DFT results

Q: What does PBE give for Ca2PbH6 in P-3m1 (remark: without LO-TO splitting)?
A: The highest Γ-point phonon frequency is 968 1/cm.

Q: What does PBE give for La3LuO6 in P3m1 (remark: doubtful)?
A: The directional harmonic mean hole mass ⟨1/mh*⟩⁻¹ is 5.138 m0.

Task: estimate the r2SCANh result for magnesium metagermanate (MgGeO3) in R-3 (in the unit cell of MgTiO3).
Answer: calculated E_gap 4.79 eV
In the lab, unstrained MgGeO3 (Pbca) shows an optical gap of 5.68 eV (polycrystal, 295 K, diffuse reflectance).

Q: What does PBEsol give for Ti3Hf2CrN6 in P-6 (in the unit cell of Ti3CrMo2N6) (remark: doubtful)?
A: The DOS near EF (about ±0.4 eV) is 0.501 states/eV per atom.

Task: estimate the PBE result for InAlSb2 in R3m.
Answer: Debye temperature from elastic wave velocities 228.0 K

Task: estimate the PBE result for Hf2Ti2Mn5Ni3 in P6_3/mmc.
Answer: length of lattice vector a 4.844 Å and unit-cell edge length c 15.75 Å

Task: estimate the PBEsol result for AuCu5Sn4Bi2 in Cm (biaxially strained by -0.75% in the (001) plane) (remark: doubtful).
Answer: strain energy 1.270 meV/atom

Q: What does PBE give for InGaAsSb in R3m?
A: The DOS near EF (about ±0.2 eV) is 0.117 states/eV per atom.

Task: estimate the PBE result for Ba2Ag2PBi in P-6m2 (biaxially strained by +1.5% in the (11-20) plane).
Answer: calculated E_gap 0.00 eV

Task: estimate the SevenNet-0 (machine-learned potential) result for Pb2TiSnO6 in I4/m.
Answer: volume per atom 13.2 Å³ per atom

Task: estimate the PET-OMat-S (machine-learned potential) result for Mn6GeSi in P4/mmm (remark: not the ground state; without LO-TO splitting).
Answer: highest Γ-point phonon frequency 345 1/cm

Q: What does PBEsol give for Zr2V2GeSi in P4mm?
A: The heat of formation is -0.78 eV per atom.

Task: estimate the LDA result for NaHgCl2 in P4/mmm.
Answer: DOS near EF (about ±0.2 eV) 0.244 states/eV per atom and Fermi velocity averaged over the Fermi surface 6.945 10⁵ m/s

Task: estimate the PBE0 result for cuprite dicopper oxide.
Answer: calculated E_gap 2.64 eV
In the lab, it shows a band gap of 2.1 eV (cuprite).

Task: estimate the CHGNet 0.3.0 (machine-learned potential) result for silver indium molybdate (AgInMo2O8) in I-4.
Answer: lowest q = 0 optical phonon frequency ν_opt (minus sign if imaginary) 53.54 1/cm

Q: What does WC give for a two-dimensional crystal of zinc dichloride (ZnCl2)?
A: The ionization energy is 7.75 eV.

Q: What does PBE give for Na2HCl in R-3m (biaxially strained by -1% in the (10-10) plane)?
A: The static εr is 9.8.

Q: What does r2SCAN give for AlSb in F-43m?
A: The volume per atom is 29.6 Å³ per atom.
As measured, it has a volume of 28.86 Å³/atom (diffraction).

Task: estimate the PBE0 result for stannic oxide (SnO2) in P6_222.
Answer: calculated E_gap 4.28 eV
When SnO2 (rutile, P42/mnm) is measured, the band gap is 3.8 eV (powder, UV-vis-NIR diffuse reflectance).

Q: What does LAK give for L21 TiFe2Sn (biaxially strained by -1% in the (001) plane)?
A: The volume per atom is 13.8 Å³ per atom.
When unstrained TiFe2Sn (Fm-3m) is measured, the volume is 14.01 Å³/atom (diffraction).

Q: What does PBEsol give for TiGeO4 in F-43m?
A: The volume per atom is 22.6 Å³ per atom.

Task: estimate the PBE result for PbZnSe2 in I4/mcm.
Answer: volume per atom 24.2 Å³ per atom

Task: estimate the r2SCAN result for GaInO3 in R32 (under uniaxial strain of -0.75% in the [0001] direction) (remark: doubtful).
Answer: directional harmonic mean hole mass ⟨1/mh*⟩⁻¹ 2.591 m0

Q: What does r2SCAN give for MgCd5S3Se3 in P3m1?
A: The CBM effective mass is 0.15 m0.